Calculated properties

GFN1-xTB (tight binding) run on ordered AlP0.5As0.5 in P-4m2, +3% shear, axes [001] and [110] finished: strain energy = 2.567 meV/atom, shearing stress (τ) = 1.277 GPa
SevenNet-0 (machine-learned potential) run on AlVLa2O6 in P4/mmm finished: elastic stiffness c44 = 41.43 GPa
optB88-vdW run on ordered WS1.25Se0.75 in Pm finished: formation energy from the elements = -0.84 eV atom⁻¹
DFT-r2SCAN run on WMo3 in P2/m, +2.4% uniaxial strain along [001] finished: lattice constant a = 2.718 Å, lattice constant b = 4.440 Å, lattice parameter c = 5.360 Å, ρ = 12.29 g/cc, mean NN distance = 2.718 Å, d_min(W–first shell) = 2.718 Å
GW (G₀W₀@PBE) run on ordered Mg0.5Zn0.5O in P4/mmm, +2% equibiaxial strain in (001) finished: calculated bandgap = 2.65 eV [expt.: Mg0.5Zn0.5O (alloy): band gap = 4.5 eV (film, metastable solid solution)]
GW (G₀W₀@PBE) run on BiTeCl in P63mc, under uniaxial strain of -0.75% in the [0001] direction finished: calculated bandgap = 1.78 eV [expt.: BiTeCl (P63mc): band gap = 0.77 eV (an absorption edge that doping may raise slightly, at 5 K, by infrared transmission, on thin flakes)]
DFT (LDA) run on SnCuO2 in P4mm (remark: doubtful: it relaxed to a cell whose proportions differ from the given one's by over 8%; without LO-TO splitting) finished: highest optical phonon frequency at Γ = 549 cm^-1
DFT-PBE run on Bi-V finished: average volume per atom = 31.5 Å³ per atom [expt.: Bi (R-3m): volume = 35.07 Å³/atom (78 K, diffraction)]
PW91 run on Ti2LaKO6 in Amm2, -0.5% equibiaxial strain in (001) finished: average volume per atom = 12.2 Å³ per atom
rigid-ion Morse (force field) run on ordered Zr0.8Ti0.2O2 in R-3m (remark: without LO-TO splitting) finished: highest optical phonon frequency at Γ = 755 cm^-1
rSCAN run on ordered Mg0.5Zn0.5S0.5Se0.5 in R3m finished: calculated lowest direct bandgap = 2.385 eV
PET-OMat-S (machine-learned potential) run on 51R-SiC finished: formation energy from the elements = -0.26 eV atom⁻¹ [expt.: SiC (phase not stated): formation enthalpy = -65 kJ/mol (298 K)]
DFT (LDA) run on TaS2, 2D sheet finished: electronic density of states near the Fermi level (within about 0.2 eV) = 0.768 states/eV per atom
DFT-r2SCAN run on ZrPbO3 in P4mm finished: average volume per atom = 14.6 Å³ per atom [expt.: ZrPbO3 (Pbam): volume = 14.27 Å³/atom (100 K, diffraction)]
DFT (LDA) run on Ti3TaSi4 in Pmmm finished: formation energy from the elements = -0.53 eV atom⁻¹
DFT-r2SCAN run on Re3P in I-42m finished: ρ = 17.53 g/cc, mean NN distance = 2.420 Å, lattice constant a = 9.531 Å, lattice parameter c = 4.918 Å, Re-site bond distance averaged over the first neighbor shell = 2.828 Å
DFT-PBEsol run on ordered LiTa0.5Nb0.5S3 in R-3, uniaxially strained by -1.5% along [0001], zero transverse strain finished: electronic density of states near the Fermi level (within about 0.2 eV) = 0.060 states/eV per atom, strain energy = 1.880 meV/atom, uniaxial stress (tension positive) = -1.983 GPa
DFT-PBE run on MoHfN2 in P-6, under uniaxial strain of +2% in the [0001] direction finished: mean strain normal to the load axis = -0.395 %
SevenNet-l3i5 (machine-learned potential) run on Sn2Si2SO7 in Cm finished: formation energy from the elements = -1.75 eV atom⁻¹
DFT-PBE run on Hf4CN in I-4m2, -2.25% equibiaxial strain in (001) finished: electronic density of states near the Fermi level (within about 0.2 eV) = 0.352 states/eV per atom
GFN1-xTB (tight binding) run on 2H-WSSe, +2% equibiaxial strain in (0001), other strain components zero (remark: doubtful: it relaxed to a cell whose proportions differ from the given one's by over 8%) finished: minimum optical phonon frequency ω_min at the Γ point (imaginary modes negative) = 20.98 cm^-1
DFT-PBEsol run on Fe2Mn in P-3m1, -1% equibiaxial strain in (0001) finished: average volume per atom = 10.5 Å³ per atom
MACE-MPA-0 (machine-learned potential) run on Hg3S2Se in Cm (remark: without LO-TO splitting) finished: highest optical phonon frequency at Γ = 248 cm^-1
MACE-MPA-0 (machine-learned potential) run on SnMgAs2 in R3m, uniaxially strained by -4.5% along [0001], zero transverse strain finished: strain energy = 10.85 meV/atom, uniaxial stress (tension positive) = -2.795 GPa
DFT-PBEsol run on MoP in P63/mmc, -1.5% equibiaxial strain in (10-10) finished: average volume per atom = 13.9 Å³ per atom [expt.: unstrained MoP (P-6m2): volume = 14.35 Å³/atom (diffraction)]
DFT-PBEsol run on ZrTaN2 in P-6m2 finished: average volume per atom = 11.0 Å³ per atom
rigid-ion Morse (force field) run on TiBaO3 in Amm2, -2.4% equibiaxial strain in (100) (remark: doubtful) finished: strain energy = 10.49 meV/atom, average in-plane stress (σxx + σyy)/2 (tensile > 0) = -5.650 GPa
DFT-PBE run on GeSSe, 2D sheet, uniaxial ΔL/L0 = -2.4% along the in-plane direction orthogonal to a shortest lattice vector (remark: doubtful) finished: work function = 5.48 eV
PBEsol+D3(BJ) run on Na8InHg3Pb4 in P-6m2, +3% biaxial strain in the (0001) plane (remark: doubtful: it includes the strain energy of another functional's geometry) finished: strain energy = 38.74 meV/atom
DFT-PBE run on Fe4Ta5P4 in I4/m finished: maximum local spin moment = 0.610 Bohr magnetons
DFT-PBE run on cotunnite HfO2 in Pnma, at 4.5 GPa finished: average volume per atom = 9.8 Å³ per atom [expt.: HfO2 (P21/c) at ambient pressure: volume = 11.53 Å³/atom (diffraction)]
rev-vdW-DF2 run on ordered MoS0.5Se0.5Te in P3m1 finished: formation energy from the elements = -0.51 eV atom⁻¹